BaMgSF2 [P4mm] by PBEsol => static dielectric constant 9.9
orthorhombic ScAgAl [No. 38] by LDA => density of states within about 0.4 eV of the Fermi level 0.700 states/eV per atom
α-vanadium pentoxide [No. 59], +3% biaxial strain in the (100) plane by r²SCAN+rVV10 => volume 12.8 Å³/atom; vs experiment: unstrained V2O5 (Pmmn): volume 12.65 Å³/atom (diffraction)
rhombohedral CsScSTe [No. 160] by HSE06 => calculated smallest direct gap 2.121 eV